1. ordered Sc0.6In0.4N [Immm, no. 71]: PET-OMat-S (machine-learned potential) volume 12.1 Å³ per atom
2. ordered NbMo1.5W0.5 [P3m1, no. 156]: LDA volume 15.8 Å³ per atom
3. ZnAl2O4 spinel: GGA-PBE volume 9.8 Å³ per atom [experiment: volume = 9.44 Å³/atom (diffraction)]
4. Bi3Sb [Fm-3m]: PET-OMat-S (machine-learned potential) volume 30.8 Å³ per atom